Calculated properties

formula & symmetry & case & functional & remark & result & lab value \\
\hline
C2F3N & P2_1/c & P = 1.5 GPa & rVV10 & - & calculated min. direct gap 6.583 eV & - \\
Mg2La2Pt3 & R-3m & - & DFT (PBEsol) & - & E_f -0.80 eV per atom & - \\
Cu4FeAl5 & P4/mmm & - & HSE06 hybrid DFT & doubtful: it includes the strain energy of another functional's geometry & E_f -0.15 eV per atom & - \\
TaAgGa2 & P4/mmm & - & PET-OMat-S (machine-learned potential) & - & G_H 45.73 GPa; Hill Young's modulus E_H 122.4 GPa; C11 162.4 GPa; C12 114.9 GPa; C13 101.6 GPa; C33 172.6 GPa & - \\
HfZr6In & Amm2 & +0.8% uniaxial strain along [001] & HSE06 hybrid DFT & - & calculated band gap E_g 0.00 eV & - \\
Ir8Te5S7 & P1 & ε_biax = -1.2% in the (001) plane & r2SCAN meta-GGA & - & average volume per atom 18.5 Å^3/atom & - \\
YWF6 & Fm-3m & ε_biax = +1% in the (001) plane & DFT-LDA & - & calculated band gap E_g 0.00 eV & - \\
BaMgAl3 & I-4m2 & - & r2SCAN+SOC & - & electronic density of states near the Fermi level (within about 0.2 eV) 0.333 states/eV per atom & - \\
Cu2VTe3 & P2_1/m & - & PBEsol+DMFT & - & largest lasting magnetic moment of any d shell in the paramagnetic regime 1.639 Bohr magnetons; largest instantaneous d-shell moment m_inst 2.374 Bohr magnetons; QP mass enhancement 2.983 & - \\
Ba2AlO4 & I4/mmm & - & SevenNet-l3i5 (machine-learned potential) & - & C44 31.28 GPa; Poisson's ratio (Voigt–Reuss–Hill average) 0.299; longitudinal wave speed c_L in a polycrystal 4.872 km/s; polycrystalline shear wave velocity 2.610 km/s; Debye temperature (elastic) 349.9 K & - \\
Ta2MnFeIr2Al2 & P-4m2 & - & DFT (PBEsol) & - & net magnetization 0.12 μ_B/atom & - \\
MgCd3 & Pmmn & - & DFT (PBEsol) & doubtful & 589 nm refractive index 1.356 & - \\
Sr2Ni2As2N & C2/m & -1% uniaxial strain along [001] & SevenNet-l3i5 (machine-learned potential) & - & average volume per atom 19.8 Å^3/atom & - \\
Ta3Mn8Zn & P3m1 & - & MACE-MPA-0 (machine-learned potential) & - & average volume per atom 12.8 Å^3/atom & - \\
MgZnO2 & P3m1 & - & LDA+U & doubtful & directional harmonic mean hole mass ⟨1/m_h*⟩⁻¹ 0.825 mₑ & - \\
Hg3Bi2S2Cl8 & C2/m & - & rev-vdW-DF2 & - & average volume per atom 26.8 Å^3/atom & volume 26.40 Å³/atom (293 K, diffraction) \\
Fe2Pt & Fd-3m & AFM ↑↑↓↓ & r2SCAN meta-GGA & - & net magnetization 0.00 μ_B/atom & - \\
In7As4Sb3 & R3 & - & DFT (PBEsol) & - & calculated band gap E_g 0.00 eV & - \\
BaCuCrF6 & C2 & - & LDA+U & - & net magnetization 0.33 μ_B/atom & - \\
ZnRhTe & F-43m & - & r2SCAN meta-GGA & - & electronic density of states near the Fermi level (within about 0.2 eV) 0.452 states/eV per atom; Fermi-surface average of v_F 6.563 10⁵ m/s & - \\
calcium zirconium oxide (CaZrO3) & Cmcm & - & r2SCAN meta-GGA & - & m_e* 0.66 mₑ & - \\
MgGeO3 & P21/m & - & HSE06+BSE & - & exciton binding energy (lowest direct state) 0.744 eV; spectral position of the lowest-energy bright exciton 4.677 eV; n_BSE(589 nm) 1.795 & MgGeO3 (phase not stated): refractive index 1.741 (at 589 nm, least principal value) \\
CaS2 & C2/c & - & MACE-MPA-0 (machine-learned potential) & - & lowest optical-branch frequency at the BZ center (negative for an imaginary mode) 86.05 cm-1 & - \\
In5N4P & R3m & +2% uniaxial strain along [11-20] & DFT (PBEsol) & - & electronic density of states near the Fermi level (within about 0.2 eV) 0.058 states/eV per atom; ΔE vs. the undeformed cell 2.488 meV/atom; uniaxial stress (tension positive) 2.335 GPa & - \\